Simulation summary

(010)-oriented Al4P3As surface (No. 8), 9.8 Å film by SCAN => E_vac − E_VBM 5.9 eV
BiSb3Se3Te3 (No. 8) by PBE0 => theoretical largest spacing between adjacent energy levels near the Fermi level 0.587 eV, theoretical highest occupied to lowest unoccupied eigenvalue gap 0.587 eV
Al3PAs2 (Imm2) by HSE06@PBE => theoretical minimum direct band gap 2.295 eV
ScTlS2 (No. 194) by DFT (PBE) => unit-cell parameter a 3.799 Å, lattice parameter c 14.99 Å [observed: a = 3.761, c = 14.942 Å (powder)]
AlB2-type titanium diboride, vanadium at the Ti position, 1 in 8 by r2SCAN+D3(BJ)-ATM => substitution energy 1.1 eV
(010)-oriented HfTiC2 surface (No. 59), 4.5 Å film by DFT (PBE) => γ_surf 1.7 J/m2
CdHg5S6 (No. 6) by HSE03 => theoretical band gap 0.4 eV
InGa3Te4 (I422) by DFT (PBE) => formation energy from the elements -0.3 eV per atom